Within HSE06 hybrid DFT, orthorhombic SiSe2 is found to have a theoretical least direct gap of 2.67 eV and a theoretical band gap with spin-orbit coupling of 2.43 eV. Experiment gives SiSe2 (phase not stated) a band gap of 2.4 eV.
Within HSE06 hybrid DFT, HgCdAsI in Pmma is found to have a theoretical least direct gap of 2.05 eV and a theoretical band gap with spin-orbit coupling of 1.89 eV.
Within HSE06 hybrid DFT, ZnInGaO4 in P2/m is found to have a theoretical least direct gap of 3.35 eV, a theoretical band gap with spin-orbit coupling of 3.02 eV, a density of 6.38 g/cm³ and an energy above competing phases of 12 meV/atom. Measurements on ZnInGaO4 (R-3m) find a band gap of 3.27 eV (powder, optical gap). Measurements on ZnInGaO4 (amorphous) find a density of 5.9 g/cm³ (film, X-ray reflectivity).
Within HSE06 hybrid DFT, Ce2Si2O7 in P21/c is found to have a theoretical least direct gap of 4.36 eV.
GaSb was studied in HSE06+D3, where its theoretical least direct gap equals 1.11 eV and its density equals 5.75 g/cm³. Measurements on GaSb (F-43m) find a band gap of 0.72 eV (sphalerite) and a density of 5.6137 g/cm³ (single crystal, 298 K).
TaMo2O6 in P42/mnm was studied in HSE06 hybrid DFT, where its theoretical least direct gap equals 1.18 eV.
SrBiS2F in P4/nmm was studied in HSE06 hybrid DFT, where its theoretical least direct gap equals 1.22 eV and its theoretical band gap with spin-orbit coupling equals 0.69 eV. In the lab, it shows an optical gap of 1.07 eV (at an unstated temperature, by optical absorption, on a powder).
Within HSE06+D3, CdZn4O5 in I-4m2 is found to have a theoretical least direct gap of 1.93 eV, a theoretical band gap with spin-orbit coupling of 1.92 eV, a density of 6.07 g/cm³ and an energy above competing phases of 41 meV/atom.
Within HSE06+D3, Bi3GaS6 in R3m is found to have a theoretical least direct gap of 1.20 eV, a density of 6.44 g/cm³ and an energy above competing phases of 120 meV/atom.
Al2SiTe in I-42d was studied in HSE06 hybrid DFT, where its theoretical least direct gap equals 1.59 eV and its theoretical band gap with spin-orbit coupling equals 1.47 eV.
Within r2SCAN meta-GGA, Sr2LaBiO6 in P21/c is found to have a theoretical least direct gap of 2.79 eV.
Within HSE06 hybrid DFT, SrLa2Se4 in I-42d is found to have a theoretical least direct gap of 2.65 eV.
Cr(BF4)F in C2/c was studied in HSE06 hybrid DFT, where its theoretical least direct gap equals 4.26 eV.
Within HSE06+D3, α-GaGeTe is found to have a theoretical least direct gap of 0.91 eV, a theoretical band gap with spin-orbit coupling of 0.60 eV, a density of 5.64 g/cm³ and an energy above competing phases of -1 meV/atom. In experiments on it, the density is 5.3 g/cm³ (rhombohedral, directly measured, below X-ray density).
Within HSE06 hybrid DFT, Li2GeTe3 in Cmc21 is found to have a theoretical least direct gap of 1.83 eV.
Mg2HgTe3 in Cc was studied in HSE06 hybrid DFT, where its theoretical least direct gap equals 2.07 eV.
wurtzite MgSe was studied in HSE06+D3, where its theoretical least direct gap equals 3.81 eV, its theoretical band gap with spin-orbit coupling equals 3.70 eV, its density equals 3.40 g/cm³ and its energy above competing phases equals 87 meV/atom. In experiments on MgSe (phase not stated), the density is 4.21 g/cm³. In experiments on MgSe (zinc blende, F-43m), the band gap is 4.05 eV (300 K). In experiments on MgSe (zincblende, F-43m), the band gap is 4.0 eV.
Within HSE06 hybrid DFT, LiAg3Pt2O6 in C2/m is found to have a theoretical least direct gap of 2.72 eV, a theoretical band gap with spin-orbit coupling of 2.35 eV, a density of 8.98 g/cm³ and an energy above competing phases of -67 meV/atom.
LiScO2 in I41/amd was studied in HSE06 hybrid DFT, where its theoretical least direct gap equals 5.78 eV.
Within HSE06 hybrid DFT, α-GeTe is found to have a theoretical least direct gap of 1.07 eV.
AcNbO4 in I41/a was studied in HSE06 hybrid DFT, where its theoretical least direct gap equals 6.07 eV and its theoretical band gap with spin-orbit coupling equals 6.01 eV.
Within HSE06 hybrid DFT, Mg2SnSiP4 in I-4 is found to have a theoretical least direct gap of 2.32 eV and a theoretical band gap with spin-orbit coupling of 2.31 eV.
Within HSE06 hybrid DFT, Cs12PbHg11Sb12Se36 in Cm is found to have a theoretical least direct gap of 1.93 eV, a theoretical band gap with spin-orbit coupling of 1.73 eV, a density of 5.47 g/cm³ and an energy above competing phases of 46 meV/atom.
Within HSE06 hybrid DFT, CsNaTiO3 in Cmcm is found to have a theoretical least direct gap of 5.30 eV, a theoretical band gap with spin-orbit coupling of 5.24 eV, a density of 4.37 g/cm³ and an energy above competing phases of 12 meV/atom.